compound	symmetry	system	method	remark	highest-frequency Γ mode without LO–TO splitting [1/cm]	observed
HgGa2Te4	I-4	-	DFT (PBE)	without LO-TO splitting	202	-
orthorhombic Zr3NbN4 (zirconium niobium nitride)	#65	under +3.38% shear between [001] and [010]	DFT (PBEsol)	without LO-TO splitting	541	-
HfSSe	-	sheet, +1% biaxial strain in its plane	DFT-LDA	without LO-TO splitting	308	-
orthorhombic SnGeSi4	#44	-2.25% isotropic strain within the (001) plane	GFN1-xTB (tight binding)	without LO-TO splitting	476	-
hexagonal ZrN (zirconium nitride)	#194	biaxially strained by -4.5% in the (0001) plane, cell otherwise fixed	DFT (PBEsol)	without LO-TO splitting	697	-
cubic Cs2SiF6	#225	P = 5 GPa	DFT (PBEsol)	without LO-TO splitting	727	Cs2SiF6 (Fm-3m) at ambient pressure: highest zone-centre phonon = 723 cm⁻¹ (powder, infrared absorption in Nujol mull)
orthorhombic ordered Sn0.5Si0.5O2	#46	-	rigid-ion Morse (force field)	without LO-TO splitting	999	-
hexagonal Ba2H3NO6	#189	-	DFT (PBEsol)	without LO-TO splitting	3667	-